compound & space group & system & theory & remark & result & measured \\
\hline
K4Nb3O8(OH)2 & Amm2 & - & r2SCAN & - & shear modulus 71 GPa; Young's modulus 175 GPa & - \\
LaGdF6 & P-6m2 & - & HSE06 & - & formation energy -4.3 eV per atom & - \\
NiI & P3̄m1 & - & r2SCAN & the magnetic order is undecided & magnetic moment 0.0 μB per atom & - \\
Li2VBr2Cl2 & Cmmm & - & r2SCAN & - & largest atomic moment 2.47 μB; magnetisation 0.00 T; lead of parallel spins over the best other order -25 meV per magnetic atom & - \\
HgMoO₄ & C2/c & - & HSE06 & - & calculated least direct gap 3.84 eV & - \\
La₂MgZrO₆ & Fm3̄m & - & r2SCAN & - & volume 13 Å³ per atom & - \\
BaNbO3 & P63/mmc & - & r2SCAN & - & density 6.35 g/cm³; energy above competing phases 79 meV/atom; cohesive energy 6.44 eV/atom & - \\
RbVO₃ & P2₁/m & NSP calculation & r2SCAN & - & calculated band gap 3.4 eV & RbVO3 (Pbcm): band gap = 3.1 eV (powder, 295 K, diffuse reflectance) \\
KCdSb & P63/mmc & - & HSE06 & - & calculated least direct gap 0.83 eV & - \\
ScIr₃B & Pm3̄m & - & PBE & - & formation energy -0.6 eV per atom & - \\
Rb₂HgF₄ & I4/mmm & - & HSEsol & - & volume 20 Å³ per atom & - \\
Ba₅Ta₂O₉Cl₂ & P6₃/mmc & - & r2SCAN & - & volume 21 Å³ per atom & volume = 21.32 Å³/atom (150 K, diffraction) \\